Calculated properties

Task: estimate the PET-OMat-S (machine-learned potential) result for GaIr2Hf [Fmmm].
Answer: volume 15.9 Å³ per atom

Q: What does DFT-PBEsol give for HfZrAuAg [P4mm]?
A: The volume is 19.1 Å³ per atom.

Task: estimate the SevenNet-0 (machine-learned potential) result for Al3PAs2 [Cmc21].
Answer: volume 22.6 Å³ per atom

Task: estimate the DFT-PBEsol result for HfSc2O5 [Cmcm].
Answer: volume 13.2 Å³ per atom

Q: What does SOGGA give for Au6Ba2SiGe [P4mm]?
A: The volume is 22.0 Å³ per atom.

Q: What does DFT (r2SCAN) give for AgCaP [P-62m]?
A: The volume is 19.9 Å³ per atom.
Experimentally, AgCaP (P-62m) has a volume of 19.93 Å³/atom (diffraction).

Task: estimate the DFT (r2SCAN) result for AlAu3Ag4Cu [Cm].
Answer: volume 16.5 Å³ per atom

Q: What does HSE06+D3 give for TiHfS2Se2 [Pm]?
A: The volume is 22.5 Å³ per atom.

Task: estimate the MACE-MPA-0 (machine-learned potential) result for Ni3Ta [P6_3/mmc].
Answer: volume 12.3 Å³ per atom
Experiment gives Ni3Ta (Pmmn) a volume of 12.22 Å³/atom (diffraction).

Task: estimate the DFT-PBEsol result for Cu3Ni2Co2 [C2/m].
Answer: volume 10.8 Å³ per atom

Task: estimate the rev-vdW-DF2 result for PtTaTe5 [Cmcm].
Answer: volume 28.0 Å³ per atom

Q: What does DFT-PBEsol give for AgCu4 [I4/mmm]?
A: The volume is 12.4 Å³ per atom.

Task: estimate the DFT (r2SCAN) result for Sn2Cu [Pnma].
Answer: volume 21.4 Å³ per atom

Q: What does DFT (r2SCAN) give for Cu2O3 [Fdd2]?
A: The volume is 9.8 Å³ per atom.

Task: estimate the DFT-PBEsol result for HgAu4Hf [C2/m].
Answer: volume 18.3 Å³ per atom

Task: estimate the DFT (r2SCAN) result for Pd4TaMg3 [P4/mmm].
Answer: volume 15.7 Å³ per atom

Task: estimate the DFT (r2SCAN) result for MnRbBr3 [P6_3/mmc] (remark: not the ground state).
Answer: volume 31.8 Å³ per atom
In experiments on it, the volume is 31.55 Å³/atom (diffraction).

Task: estimate the DFT (r2SCAN) result for V2Fe [P-3m1].
Answer: volume 11.9 Å³ per atom

Q: What does PET-OMAD-S (machine-learned potential) give for LuLiTe2 [R-3m]?
A: The volume is 26.7 Å³ per atom.

Task: estimate the DFT (r2SCAN) result for AlGaPt2Sr2 [Ibam].
Answer: volume 23.3 Å³ per atom

Q: What does PET-OMAD-S (machine-learned potential) give for W2V6TiTa3 [R3m]?
A: The volume is 15.1 Å³ per atom.

Q: What does DFT (r2SCAN) give for Hg4BeMgS6 [Cm]?
A: The volume is 23.0 Å³ per atom.

Q: What does DFT (r2SCAN) give for Al3Ti2Hf2 [Cmmm]?
A: The volume is 17.5 Å³ per atom.

Q: What does DFT-PBEsol give for AlAg2 [Cm]?
A: The volume is 16.2 Å³ per atom.